Computed values

Br6K2Sn (space group P2_1, monoclinic) by r2SCAN+rVV10 → average volume per atom 33.2 Å³ per atom
BIn2Pd6 (space group Fm-3m, cubic) by r²SCAN → average volume per atom 15.1 Å³ per atom
GdAgAu (space group I4mm) by r²SCAN → elastic shear modulus 32 GPa, tensile modulus 86 GPa
AuTe3Tl (space group C2/c, monoclinic) by r2SCAN+rVV10 → ρ_calc 8.12 g/cm^3, formation energy with respect to competing phases 31 meV/atom, E_coh 2.86 eV per atom
Ho5In3 (space group P4/mbm, tetragonal) by r²SCAN → average volume per atom 28.2 Å³ per atom
RhSbTe (space group Pmn2_1, orthorhombic) by r²SCAN → formation enthalpy -0.56 eV per atom
GdRh3Te6 (space group R-3, rhombohedral) by r2SCAN+rVV10 → average volume per atom 26.9 Å³ per atom
AgNbO3 (space group Cmcm, orthorhombic) by r²SCAN → total magnetic moment per atom 0.00 μB per atom
K2SnO3 (space group Cmc21) by r2SCAN+rVV10 → average volume per atom 17.2 Å³ per atom [lab value: K2SnO3 (Pnma): volume 17.66 Å³/atom (diffraction)]
AuBaCsPt (space group F-43m, cubic) by r2SCANh → computed direct band gap 0.65 eV, ρ_calc 8.66 g/cm^3
MnS3 (space group Im-3) by PBE → site magnetic moment (max.) 0.50 μ_B, saturation magnetisation μ_0M_s 0.09 T, absolute DOS spin polarization at E_F 66 %, energy change from FM to the most stable non-FM ordering 17 meV per magnetic atom
alpha-quartz BeF2 (space group P3121) by HSE06 → average volume per atom 11.6 Å³ per atom [lab value: volume 11.21 Å³/atom (100 K, diffraction)]